First-principles data

| compound | space group | measured | theory | result |
|---|---|---|---|---|
| Sc<sub>2</sub>NbVO<sub>7</sub> | Cm | - | HISS | calculated energy band gap 4.29 eV |
| Mg<sub>2</sub>Ag<sub>6</sub>B | Fm-3m | - | GGA-PBEsol | calculated energy band gap 0.00 eV |
| ScPtGa | P-6m2 | - | mBEEF | mean atomic volume 17.1 A^3/atom |
| ZrNbCGe | P-3m1 | - | GGA-PBEsol | resistivity ρ at 300 K 23.8 micro-ohm cm |
| A15 Ta<sub>3</sub>Pt | - | - | TM | mean atomic volume 17.1 A^3/atom |
| ordered SnSe<sub>1.25</sub>S<sub>0.75</sub> | Cm | - | rev-vdW-DF2 | mixing enthalpy with respect to Fd-3m SnS<sub>2</sub> and Fd-3m SnSe<sub>2</sub> 4.319 meV/atom |
| sodium cadmium phosphate | I-4 | NaCdPO4 (Pna21): volume 12.71 Å³/atom (diffraction) | MACE-MPA-0 (machine-learned potential) | mean atomic volume 16.1 A^3/atom |
| Ti<sub>2</sub>VC<sub>2</sub>Si | P3m1 | - | r²SCAN | calculated energy band gap 0.00 eV |